Computed values

Experimentally, Co (Fm-3m) has a volume of 11.13 Å³/atom (291 K, diffraction). fcc Co was studied in r2SCAN, where its V/N equals 11 Å³ per atom.
SiSn [P3m1] was studied in PBE, where its V/N equals 28 Å³ per atom.
Within PBE+U, triclinic barium europium titanium nitride (Ba4EuTi2N6) [P-1] is found to have a V/N of 20 Å³ per atom.
Measurements on unstrained InGaO3 (P63/mmc) find a volume of 11.42 Å³/atom (diffraction). rhombohedral indium gallium oxide (InGaO3) [R-3] (under biaxial strain of -0.5% in the (0001) plane) was studied in CHGNet 0.3.0 (machine-learned potential), where its V/N equals 12 Å³ per atom.